First-principles data

[DFT-PBE] CoPtPdZn (Pmm2), +2% biaxial strain in the (100) plane: lattice constant a = 2.748 Å, lattice constant b = 3.690 Å, lattice constant c = 5.684 Å, density = 12.27 g/cm³, mean distance to the nearest neighbour = 2.673 Å, shortest distance from Pd to its first shell of neighbours = 2.702 Å
[DFT-PBEsol] Zn2Hg2Se3Te (Pm), at 2 GPa: lattice constant a = 6.949 Å, lattice constant b = 4.151 Å, lattice constant c = 7.173 Å, density = 7.196 g/cm³, mean distance to the nearest neighbour = 2.509 Å, shortest distance from Te to its first shell of neighbours = 2.588 Å
[DFT-PBE] In3Ga3B2N8 (P3m1): lattice constant a = 3.215 Å, lattice constant c = 21.25 Å, density = 6.000 g/cm³, mean distance to the nearest neighbour = 1.850 Å
[DFT-PBEsol] RuTa (P4/mmm): lattice constant a = 3.020 Å, lattice constant c = 3.390 Å, density = 15.15 g/cm³, mean distance to the nearest neighbour = 2.726 Å, shortest distance from Ru to its first shell of neighbours = 2.726 Å, longest distance from Ru to its first shell of neighbours = 3.390 Å; vs expt.: a = 3.155, c = 3.206 Å (diffraction), density 14.83 g/cm³ (L1_0)
[DFT-PBEsol] InAlSe3 (C2/m), +1.5% uniaxial strain along [100]: lattice constant a = 16.58 Å, lattice constant b = 3.912 Å, lattice constant c = 7.614 Å, density = 5.226 g/cm³, mean distance to the nearest neighbour = 2.550 Å, shortest distance from In to its first shell of neighbours = 2.549 Å
[DFT-PBE] Co3Si5Zn (P3m1), +1.2% biaxial strain in the (0001) plane: lattice constant a = 3.833 Å, lattice constant c = 9.459 Å, density = 5.279 g/cm³, mean distance to the nearest neighbour = 2.315 Å, shortest distance from Zn to its first shell of neighbours = 2.398 Å, longest distance from Zn to its first shell of neighbours = 2.806 Å
[DFT-PBEsol] 6H-silicon carbide: lattice constant a = 3.080 Å, lattice constant c = 15.12 Å, density = 3.216 g/cm³, mean distance to the nearest neighbour = 1.886 Å, shortest distance from Si to its first shell of neighbours = 1.885 Å, longest distance from Si to its first shell of neighbours = 1.895 Å; vs expt.: a = 3.073, c = 15.07 Å (α, hexagonal), density 3.2 g/cm³ (α (6H))
[DFT-PBE] Hf2CoNi2Si4 (Imm2), at 10 GPa: lattice constant a = 3.911 Å, lattice constant b = 6.776 Å, lattice constant c = 9.416 Å, density = 8.594 g/cm³, mean distance to the nearest neighbour = 2.376 Å, shortest distance from Co to its first shell of neighbours = 2.296 Å
[DFT-r2SCAN] cupric oxide (CuO) (P4_2/mmc), +1.6% biaxial strain in the (001) plane: lattice constant a = 2.945 Å, lattice constant c = 5.078 Å, density = 5.999 g/cm³, mean distance to the nearest neighbour = 1.944 Å, shortest distance from O to its first shell of neighbours = 1.944 Å, longest distance from O to its first shell of neighbours = 1.944 Å; vs expt.: unstrained CuO (C2/c): density 6.569 g/cm³ (298 K)
[DFT-r2SCAN] Cd2SSe (P-6m2), +2.4% biaxial strain in the (0001) plane: lattice constant a = 4.027 Å, lattice constant c = 6.447 Å, density = 6.158 g/cm³, mean distance to the nearest neighbour = 2.817 Å, shortest distance from Cd to its first shell of neighbours = 2.804 Å, longest distance from Cd to its first shell of neighbours = 3.314 Å
[DFT-PBE] Mg6S7Zn (R-3m), +1.5% uniaxial strain along [0001]: lattice constant a = 3.672 Å, lattice constant c = 64.02 Å, density = 2.903 g/cm³, mean distance to the nearest neighbour = 2.607 Å, shortest distance from Mg to its first shell of neighbours = 2.615 Å, longest distance from Mg to its first shell of neighbours = 2.625 Å
[DFT-PBEsol] CsLaMoO5 (P4/nmm): lattice constant a = 5.853 Å, lattice constant c = 8.680 Å, density = 5.001 g/cm³, mean distance to the nearest neighbour = 2.068 Å, shortest distance from Mo to its first shell of neighbours = 1.766 Å, longest distance from Mo to its first shell of neighbours = 1.879 Å
[DFT-PBE] CCrFeN (P3m1), -1.6% biaxial strain in the (0001) plane: lattice constant a = 3.260 Å, lattice constant c = 4.167 Å, density = 5.794 g/cm³, mean distance to the nearest neighbour = 1.890 Å, shortest distance from N to its first shell of neighbours = 1.883 Å
[DFT-PBE] magnesium sulfide (MgS) (P6_3mc): lattice constant a = 4.036 Å, lattice constant c = 13.07 Å, density = 2.030 g/cm³, mean distance to the nearest neighbour = 2.463 Å; vs expt.: MgS (cubic, Fm-3m): density 2.68 g/cm³ (298 K)
[DFT-PBEsol] As2LiNaSe4 (Cm), -2% uniaxial strain along [010]: lattice constant a = 5.602 Å, lattice constant b = 5.373 Å, lattice constant c = 11.81 Å, density = 4.640 g/cm³, mean distance to the nearest neighbour = 2.468 Å, shortest distance from As to its first shell of neighbours = 2.332 Å
[PBE+D3(BJ)] Hf2S4Se2Zr (P3m1), -1% biaxial strain in the (0001) plane: lattice constant a = 3.615 Å, lattice constant c = 17.62 Å, density = 6.118 g/cm³, mean distance to the nearest neighbour = 2.566 Å, shortest distance from Hf to its first shell of neighbours = 2.529 Å, longest distance from Hf to its first shell of neighbours = 2.663 Å